Computed values

SnRuSr2O6 [C2/m, No. 12]; SevenNet-l3i5 (machine-learned potential) (remark: without LO-TO splitting); ω_max(Γ): 692 cm^-1
ZrSiS (zirconium silicon sulfide) [P4/nmm, No. 129]; DFT-PBEsol (remark: without LO-TO splitting); ω_max(Γ): 368 cm^-1 [expt.: highest zone-centre phonon 347 cm⁻¹ (tetragonal PbFCl-type, single crystal, 300 K, Raman spectroscopy)]
NaHgAs [P4/nmm]; PBE+D3(BJ) (remark: without LO-TO splitting); ω_max(Γ): 183 cm^-1
magnesium metasilicate ilmenite, +3% biaxial strain in the (0001) plane; rigid-ion Morse (force field) (remark: without LO-TO splitting); ω_max(Γ): 889 cm^-1 [expt.: unstrained MgSiO3 (R-3): highest zone-centre phonon 802 cm⁻¹ (powder, 293 K, Raman spectroscopy)]